{"formula": "YBiO3", "sg": "R-3", "case": "(0001) surface, 14.8 Å film", "xc": "HSE06 hybrid DFT", "calculated min. direct gap [eV]": 3.779, "measured": "YBiO3 (defective fluorite-type cubic, Fm-3m): smallest direct gap 3.6 eV (film, spectroscopic ellipsometry and optical transmission)"}
{"formula": "IrAsTe", "sg": "P2_1/c", "case": "(001) slab, t_film = 15.5 Å", "xc": "r2SCAN meta-GGA", "calculated min. direct gap [eV]": 0.549}
{"formula": "Tl2ZnF4", "sg": "I4/mmm", "case": "(100) surface, 4.1 Å film", "xc": "EV93", "calculated min. direct gap [eV]": 4.307}
{"formula": "germanium diarsenide (GeAs2)", "sg": "Pbam", "case": "2D sheet, 1-layer slab", "xc": "TM", "calculated min. direct gap [eV]": 1.336, "measured": "bulk GeAs2 (orthorhombic GeAs2 type, Pbam): band gap 1.06 eV"}
{"formula": "BaPdO3", "sg": "C2/m", "case": "(100) slab, t_film = 4.9 Å", "xc": "HISS", "calculated min. direct gap [eV]": 4.266}
{"formula": "Zn5SeTe4", "sg": "I-4m2", "case": "(100) surface, 8.5 Å film", "xc": "HISS", "calculated min. direct gap [eV]": 2.827}
{"formula": "ZnBi2O6", "sg": "P-31m", "case": "(10-10) slab, t_film = 9.5 Å", "xc": "HSE06 hybrid DFT", "calculated min. direct gap [eV]": 2.109, "measured": "bulk ZnBi2O6 (trirutile, P42/mnm): band gap 1.53 eV"}
{"formula": "LaYGeSe", "sg": "R3m", "case": "(11-20) slab, t_film = 8.4 Å", "xc": "HSE12s", "remark": "doubtful: the gap is so narrow that the bands may be crossed or inverted", "calculated min. direct gap [eV]": 0.265}
{"formula": "quicklime (CaO)", "sg": "P6_3/mmc", "case": "(11-20) slab, t_film = 9.9 Å", "xc": "HSE06 hybrid DFT", "calculated min. direct gap [eV]": 3.654, "measured": "bulk CaO (phase not stated): smallest direct gap 6.88 eV (2 K, at X)"}
{"formula": "MgBi2O4", "sg": "C2/m", "xc": "HSE06 hybrid DFT", "calculated min. direct gap [eV]": 3.784}
{"formula": "ordered In0.5Ga0.5Se", "sg": "P3m1", "case": "2D sheet, number of layers: 2", "xc": "rev-vdW-DF2", "calculated min. direct gap [eV]": 0.977}
{"formula": "Sn2TeS6", "sg": "P-31m", "case": "2D sheet, number of layers: 4", "xc": "HSE12s", "calculated min. direct gap [eV]": 2.108}
{"formula": "LaTaN2O", "sg": "Pmc21", "case": "(010) surface, 11.3 Å film", "xc": "HSE06 hybrid DFT", "calculated min. direct gap [eV]": 2.763, "measured": "bulk LaTaN2O (alloy, Imma): band gap 2.0 eV (optical measurement)"}
{"formula": "Pb2Bi2S5", "sg": "P-3m1", "case": "2D sheet, 1-layer slab", "xc": "LAK", "calculated min. direct gap [eV]": 1.496}
{"formula": "ordered Rb0.5K2.5As", "sg": "P3m1", "case": "(11-20) slab, t_film = 11.5 Å", "xc": "HSEsol", "calculated min. direct gap [eV]": 0.444}
{"formula": "TiAuAl", "sg": "F-43m", "case": "(110) slab, t_film = 12.8 Å", "xc": "HSE06 hybrid DFT", "calculated min. direct gap [eV]": 0.358}
{"formula": "In5GaP6", "sg": "C2", "case": "(100) surface, 6.2 Å film", "xc": "HISS", "calculated min. direct gap [eV]": 1.553}
{"formula": "AgCuAl2Se4", "sg": "I-42m", "xc": "DFT (PBEsol)", "calculated min. direct gap [eV]": 0.551}
{"formula": "NaLiBe2As2", "sg": "P-3m1", "case": "(11-20) surface, 3.8 Å film", "xc": "r2SCAN meta-GGA", "calculated min. direct gap [eV]": 2.138}
{"formula": "KCl2", "sg": "C2/m", "case": "(010) slab, t_film = 6.5 Å", "xc": "HSE06 hybrid DFT", "calculated min. direct gap [eV]": 4.016}
{"formula": "ZrPbO4", "sg": "I41md", "case": "(110) surface, 12.3 Å film", "xc": "DFT (PBEsol)", "calculated min. direct gap [eV]": 1.133}
{"formula": "ordered Hf0.8Zr0.2Se2", "sg": "C2/m", "case": "2D sheet, number of layers: 2", "xc": "HSE06+D3", "calculated min. direct gap [eV]": 1.720}
{"formula": "ordered Mg0.2Hg0.4Zn0.4Te", "sg": "I-4m2", "case": "(100) slab, t_film = 4.5 Å", "xc": "HSEsol", "calculated min. direct gap [eV]": 2.257}
{"formula": "Ba2HgPSb", "sg": "P21/m", "case": "(100) surface, 7.6 Å film", "xc": "HISS+SOC", "calculated min. direct gap [eV]": 1.266}